Calculated properties

HSE06 hybrid DFT gives MgLa2TiO6 (space group #12) a calculated bandgap energy of 5.0 eV.
HISS predicts that phi-AgIn2 (space group #140) (-1.5% (110) biaxial strain) has a calculated bandgap energy of 0.0 eV. Experimentally, unstrained AgIn2 (C16, I4/mcm) has a band gap of 0 eV (a metal, no gap).
HSE06+D3(BJ) predicts that ordered Zn0.5Cd0.5AlCl4 (space group #1) has a calculated bandgap energy of 4.1 eV.
HISS predicts that K4H3F (space group #139) (under an applied pressure of 1.5 GPa) has a calculated bandgap energy of 5.3 eV.
SCAN+rVV10 gives Cd5SeTe4 (space group Imm2) a calculated bandgap energy of 0.8 eV. As measured, Cd5SeTe4 (alloy, F-43m) has a band gap of 1.43 eV (photoluminescence).
rVV10+SOC predicts that MoS2 (space group #166) (in the HfS2 lattice) (remark: doubtful) has a calculated bandgap energy of 0.0 eV.
HSE06 hybrid DFT gives Mo4Pt3Rh (space group #35) a calculated bandgap energy of 0.0 eV.
HSEsol gives Zr4GeC2S (space group P-6m2) a calculated bandgap energy of 0.0 eV.
HSE06 hybrid DFT gives RbPtO6I (space group #149) a calculated bandgap energy of 3.9 eV.
optB88-vdW gives La2ZnSi (space group #225) (in the La2AgSi lattice) a calculated bandgap energy of 0.0 eV.
HSE06+D3(BJ) gives Sn5PbAs6 (space group Cm) (on the lattice of Sn5GeAs6) a calculated bandgap energy of 0.3 eV.
HSE06 hybrid DFT gives KAlSe2 (space group #122) a calculated bandgap energy of 3.7 eV.
evGW@r²SCAN gives ScAuTe2 (space group #166) a calculated bandgap energy of 1.7 eV.
HSE06 hybrid DFT predicts that SrCa2Ga (space group #99) has a calculated bandgap energy of 0.0 eV.
HSE06 hybrid DFT gives ordered In0.5Al0.5P0.25As0.75 (space group #160) (strained +1.12% in shear between [1-100] and [11-20]) a calculated bandgap energy of 1.5 eV.
HSE12s predicts that NiRhAl2 (space group #225) has a calculated bandgap energy of 0.0 eV.
DD-RSH-CAM predicts that reidite (ZrSiO4) (under an applied pressure of 10 GPa) has a calculated bandgap energy of 7.7 eV. In experiments on ZrSiO4 (I41/amd) at ambient pressure, the band gap is 7.1 eV (estimate from synchrotron-excited luminescence spectra).
RS-DDH gives Ga3SiCN3 (space group #6) a calculated bandgap energy of 4.0 eV.
HSE06 hybrid DFT predicts that MgY2SiN4 (space group #121) has a calculated bandgap energy of 2.4 eV.
MS2 gives NaBiHf2O6 (space group #44) a calculated bandgap energy of 3.1 eV.
CAM-B3LYP gives LiNa2BiCl6 (space group #146) a calculated bandgap energy of 7.8 eV.
evGW0@PBEsol gives BaScSiF (space group #129) (+1.5% (100) biaxial strain) a calculated bandgap energy of 1.8 eV.
HSE03 gives Ta2VSi2Ge (space group #65) a calculated bandgap energy of 0.0 eV.
vdW-DF2 gives SbSBr (space group #12) (under an applied pressure of 4 GPa) a calculated bandgap energy of 1.1 eV. Measurements on SbSBr (SbSI type, Pnma) at ambient pressure find a band gap of 2.22 eV.